Compound; Space group; Functional; Average volume per atom [Å3/atom]; expt.
hcp Y; P63/mmc; PBE; 32.8; volume = 33.01 Å³/atom (diffraction)